crystal  symmetry  system  method  remark  result  experiment
rhombohedral Pb₅SSe₂Te₂  R3m  +2.4% biaxial strain in the (0001) plane  GFN1-xTB (tight binding)  -  energy relative to the unstrained cell 7.072 meV/atom; mean in-plane stress, positive in tension 1.793 GPa  -
hexagonal Ga₂InN₃  P6₃mc  -1% biaxial strain in the (0001) plane  DFT-PBE  -  computed smallest direct gap 0.443 eV  -
hexagonal CrLaO₃  P6₃/mmc  -  DFT (LDA)  doubtful: it includes the strain energy of another functional's geometry  formation energy -2.71 eV/atom  CrLaO3 (Pnma): formation enthalpy -1536 kJ/mol (298.15 K, from solid-state cell emf measured at 875-1175 K)
orthorhombic MoSi₈W₃  Immm  -  PET-OMat-S (machine-learned potential)  -  volume 13.7 Å³/atom  -